formula  space group  method  modulus of elasticity in shear [GPa]  Young's modulus [GPa]  measured
CrGeMoO6  P-421m  r2SCAN+U  124  317  -
orthorhombic PtMg$_2$Sr  Cmcm, orthorhombic  DFT (r2SCAN)  22  57  -
D022 VPd3  I4/mmm  DFT (r2SCAN)  77  202  VPd3 (alloy, Fm-3m): shear modulus 68.5 GPa (ultrasonic sound velocities at 10 MHz)
CoAlO3  R3c  r2SCAN+U  167  414  -
orthorhombic InZn$_2$Co  Pmmn, orthorhombic  r2SCAN+rVV10  46  119  -
FeInO3  Pnma  DFT (r2SCAN)  79  209  -
monoclinic Co$_3$NiF$_{12}$  C2/c, monoclinic  r2SCAN+U  39  88  -
triclinic Zr$_3$Sb$_2$O$_{10}$  P$\bar{1}$, triclinic  DFT (r2SCAN)  58  147  -
tetragonal Fe$_4$MnSiB$_2$  I4/mcm, tetragonal  DFT (r2SCAN)  127  316  -
orthorhombic Zn$_2$PtSc  Pmmn, orthorhombic  DFT (r2SCAN)  47  125  -
orthorhombic Ni$_3$HgO$_4$  Pmmm, orthorhombic  r2SCAN+U  61  165  -
cubic Zn$_2$MnTi$_3$N  Fd$\bar{3}$m, cubic  DFT-PBEsol  92  231  -
orthorhombic Mn$_2$SiTe$_4$  Pccm, orthorhombic  r2SCAN+rVV10  9  23  -
perovskite MnCaO$_3$  Pnma, orthorhombic  r2SCAN+U  114  287  -
tetragonal ordered Ba$_{0.5}$Sr$_{0.5}$NiO$_2$  I4/mmm, tetragonal  DFT (r2SCAN)  71.7  178  -
orthorhombic Fe$_3$MnB$_3$  Pnma, orthorhombic  DFT (r2SCAN)  162  396  -